ZrSSe, 2D sheet, in-plane strain: +1.5%, biaxial by HSE06@PBE => calculated E<sub>gap</sub> 1.92 eV
ordered Cs<sub>0.6</sub>Rb<sub>0.4</sub>Cl (space group P4/mmm, No. 123) by DFT-PBEsol => calculated E<sub>gap</sub> 4.72 eV
zinc-blende MgTe by HSEsol => calculated E<sub>gap</sub> 2.99 eV [experiment: band gap = 3.6 eV]
Hg4Se3S (space group P-43m), +2.4% biaxial strain in the (001) plane by rSCAN => calculated E<sub>gap</sub> 0.00 eV